Simulation summary

Crystal, Symmetry, Theory, Remark, Result, measured
jadarite NaLiHSiB3O8, -, HSEsol, -, unit-cell parameter a 6.718 Å; lattice parameter b 13.760 Å; lattice constant c 7.655 Å; unit cell parameter beta 124.38 degrees, -
trigonal Se, P3221, HSEsol, -, unit-cell parameter a 4.333 Å; lattice constant c 4.936 Å, "a = 4.35, c = 4.96 Å (hexagonal (gray, γ), 291 K)"
RhSn2, I4/mcm, DFT-r2SCAN, -, unit-cell parameter a 6.433 Å; lattice constant c 5.728 Å, "a = 6.412, c = 5.655 Å (high-temperature form, CuAl2 type (C16), X-ray diffraction)"
1T-nickel ditelluride, -, HSEsol, -, unit-cell parameter a 3.821 Å; lattice constant c 5.203 Å, a = 3.854 Å (CdI2 type)
filled skutterudite CeFe4P12, -, HSE06+D3, -, unit-cell parameter a 7.622 Å, "a = 7.792 Å (filled skutterudite, X-ray diffraction)"
CaZn2N2, P-3m1, DFT-r2SCAN, -, unit-cell parameter a 3.443 Å, "a = 3.464, c = 6.01 Å (powder X-ray diffraction)"
BaMn2Sb2, I4/mmm, revPBE+D3, D3 may have made this false, unit-cell parameter a 4.307 Å; lattice constant c 14.008 Å, "a = 4.418, c = 14.4 Å (powder, Guinier X-ray diffraction)"
CsCl-type LaAg, Pm-3m, DFT-PBE, -, unit-cell parameter a 3.832 Å, a = 3.76 Å (diffraction)
Ca10Ge16B6O51, Pba2, r²SCAN+rVV10, -, unit-cell parameter a 15.069 Å; lattice parameter b 26.290 Å; lattice constant c 4.706 Å, -
gray tin (elemental tin), -, LAK, -, unit-cell parameter a 6.738 Å, "a = 6.46 Å (diamond, gray tin)"
AlBr3, P21/c, SCAN, -, unit-cell parameter a 7.528 Å; lattice parameter b 7.109 Å; lattice constant c 10.317 Å; unit cell parameter beta 96.97 degrees, -
Ag3PO4 (trisilver phosphate), P-43n, DFT-r2SCAN, -, unit-cell parameter a 6.019 Å, "a = 6.01 Å (H2_1, diffraction)"
γ′-Ni3Al, Pm-3m, AM05, -, unit-cell parameter a 3.518 Å, a = 3.568 Å
CuSO4, Pnma, DFT-PBEsol, -, unit-cell parameter a 8.356 Å; lattice constant c 4.918 Å, "a = 8.409, b = 6.709, c = 4.833 Å (crystal structure refinement, on the paper's own axes)"
YbTe (ytterbium(II) telluride), Fm-3m, revTPSS, -, unit-cell parameter a 6.187 Å, a = 6.34 Å (NaCl type)
Hg7InS6Cl5, P-1, r²SCAN+rVV10, -, "unit-cell parameter a 7.410 Å; lattice parameter b 10.382 Å; lattice constant c 13.747 Å; unit cell angle ∠(b, c) 108.74 degrees; unit cell parameter beta 104.99 degrees; interaxial angle gamma 93.90 degrees", -
chalcopyrite copper aluminium disulphide, -, SCAN, -, unit-cell parameter a 5.279 Å; lattice constant c 10.470 Å, "a = 5.323, c = 10.44 Å (chalcopyrite, 298 K)"
K2CuNbS4, Fddd, MS2, -, unit-cell parameter a 5.506 Å; lattice parameter b 13.224 Å; lattice constant c 23.318 Å, "a = 5.585, b = 13.132, c = 23.126 Å (diffraction, on the paper's own axes)"
Ni3Ti-type ZrPd3, -, DFT-PBEsol, -, unit-cell parameter a 5.603 Å; lattice constant c 9.204 Å, "a = 5.612, c = 9.235 Å"
A15 Cr3Ir, -, PBE0, -, unit-cell parameter a 4.860 Å, a = 4.668 Å (A15)
Pd2ZrGa, Fm-3m, SCAN, -, unit-cell parameter a 6.390 Å, "a = 6.375 Å (polycrystal, powder XRD)"
AuI (aurous iodide), P42/ncm, PBE0, -, unit-cell parameter a 4.791 Å; lattice constant c 14.310 Å, "a = 4.35 Å (AuI type, tetragonal)"
ErAu, Pm-3m, optB88-vdW, -, unit-cell parameter a 3.552 Å, a = 3.527 Å (diffraction)
Ca3Al2Si3O12, Ia-3d, LAK, -, unit-cell parameter a 11.881 Å, "a = 11.851 Å (garnet, 298 K, X-ray diffraction)"